Calculated properties

Crystal, Symmetry, System, Functional, Result, lab value
Ni, Fm-3m, "(001) surface, 6.9 Å film", CHGNet 0.3.0 (machine-learned potential), surface energy σ 2.0 J m⁻², "Ni (fcc, Fm-3m): mean surface energy = 1.8 J/m²"
CuInSe2(100), "Pmn21, orthorhombic", 8.3 Å thin film, PBE, VBM depth below vacuum 4.9 eV, "CuInSe2 (I-42d): ionisation energy = 5.65 eV (single crystal, (011) face, photoelectron spectroscopy)"